Calculated properties

Task: estimate the r2SCAN result for Zr<sub>6</sub>FeGaSn (#174) ((0001)-plane biaxial strain: -2%).
Answer: ε<sub>⊥</sub> (normal to the (0001) plane) 2.321 %

Q: What does HSE06 give for CoSc<sub>2</sub>O (#166)?
A: The bulk modulus K is 139 GPa.

Task: estimate the PBE0 result for ScGaAl<sub>2</sub>O<sub>6</sub> (#164) (uniaxial strain ε = -1.5% along [0001]).
Answer: theoretical E<sub>gap</sub> 6.0 eV

Task: estimate the r2SCAN result for KOsF<sub>6</sub> (#148) (remark: doubtful).
Answer: average electron effective mass 5.84 mₑ

Task: estimate the LDA result for Au<sub>3</sub>Sn<sub>4</sub> (#166).
Answer: density of states within about 0.2 eV of the Fermi energy 0.424 states/eV per atom

Q: What does PBEsol give for MgCd3SSe3 (P3m1)?
A: The average electron effective mass is 0.11 mₑ.

Q: What does LDA give for C6H5IN2 (P-1) (remark: doubtful)?
A: The reciprocal of the direction-averaged inverse hole effective mass is 3.110 mₑ.

Task: estimate the MS0 result for Bi<sub>2</sub>LaAlO<sub>6</sub> (#123).
Answer: theoretical E<sub>gap</sub> 0.0 eV

As measured, YTaN2O (alloy, Pnma) has a band gap of 2.1 eV (diffuse reflectance).
Q: What does PBEsol give for YTaN2O (P21/c)?
A: The theoretical E<sub>gap</sub> is 1.7 eV.

Task: estimate the r2SCAN result for MoAsO<sub>5</sub> (#15) (pressurized to 4 GPa).
Answer: cell volume per atom 12 A^3/atom

Q: What does r2SCAN give for W<sub>3</sub>CrB<sub>4</sub> (#44) (uniaxial strain ε = -0.75% along [100])?
A: The largest W–ligand distance in the first coordination shell is 2.535 Å and the mean transverse strain ε<sub>trans</sub> is 0.203 %.

Task: estimate the LDA result for Pb2Lu2O5 (P4/mmm).
Answer: average electron effective mass 0.25 mₑ

Q: What does PBEsol give for Ga<sub>2</sub>Al<sub>6</sub>N<sub>4</sub>Sb<sub>3</sub>As (#8) (uniaxial strain ε = +1.5% along [010])?
A: The cell volume per atom is 18 A^3/atom.

When unstrained FeCr2S4 (normal spinel, Fd-3m) is measured, the saturation moment per atom is 0.2686 μB (single crystal, 4.2 K, SQUID magnetometry).
Q: What does r2SCAN give for FeCr<sub>2</sub>S<sub>4</sub> (#227) (uniaxial strain ε = +0.5% along [001])?
A: The net magnetization is 0.3 μ_B/atom.

Task: estimate the HSE06 result for SrZrO<sub>3</sub> (#161).
Answer: theoretical direct gap E<sub>g</sub>,dir 5.435 eV

Q: What does HSE06+D3(BJ) give for C<sub>12</sub>H<sub>18</sub>Cd<sub>2</sub>Cl<sub>4</sub>N<sub>6</sub>S<sub>2</sub> (#2)?
A: The theoretical direct gap E<sub>g</sub>,dir is 4.334 eV, the Voigt–Reuss–Hill shear modulus is 4.85 GPa, the VRH Young's modulus is 12.95 GPa and the Hill-averaged Poisson ratio is 0.334.

Q: What does WC give for Mg2HgCdTe4 (P3m1)?
A: The ΔE<sub>f</sub> is -0.5 eV/atom.

Task: estimate the PBEsol result for Sc<sub>6</sub>TeS<sub>4</sub> (#12).
Answer: cell volume per atom 19 A^3/atom

Task: estimate the HSE06 result for Bi<sub>2</sub>O<sub>2</sub>Te (#139) (shear strain of +1.5% between the [100] and [001] directions).
Answer: average nearest-neighbor distance ⟨d<sub>NN</sub>⟩ 2.535 Å, shortest Te–X distance (X in the first shell) 3.390 Å and largest Te–ligand distance in the first coordination shell 4.402 Å

Task: estimate the PBEsol result for Ca<sub>3</sub>Ag<sub>2</sub>Sn (#123).
Answer: cell volume per atom 25 A^3/atom

Q: What does PBEsol give for Na<sub>2</sub>CoSe<sub>2</sub> (#72) (moments aligned ↑↑↓)?
A: The net magnetization is 0.2 μ_B/atom.

Q: What does r2SCAN give for Co7Au2 (P-31m) (on the lattice of Pd7Au2)?
A: The net magnetization is 1.6 μ_B/atom.

Q: What does PBEsol give for LaYMnRh<sub>2</sub> (#59)?
A: The net magnetization is 0.7 μ_B/atom.

In experiments on Fe2C (phase not stated), the density is 7.16 g/cm³ (X-ray density).
Q: What does PBEsol give for Fe<sub>2</sub>C (#140)?
A: The lattice constant a is 4.754 Å, the cell parameter along the c axis is 4.470 Å, the calculated density is 8.135 g/cm³, the average nearest-neighbor distance ⟨d<sub>NN</sub>⟩ is 2.075 Å, the shortest C–X distance (X in the first shell) is 2.075 Å and the largest C–ligand distance in the first coordination shell is 2.235 Å.